DFT results

nickel hydroxide (space group Pmn2₁)
functional: r²SCAN
energy of formation: -1.06 eV/atom
experimental value: Ni(OH)2 (P-3m1): formation enthalpy = -129.1 kcal/mol (298 K, EMF and calorimetry)

Ag2GeS3 (space group Cmc21)
functional: DD-r2SCANH with spin-orbit coupling
calculated band gap: 1.80 eV
experimental value: band gap = 1.98 eV (optical absorption edge)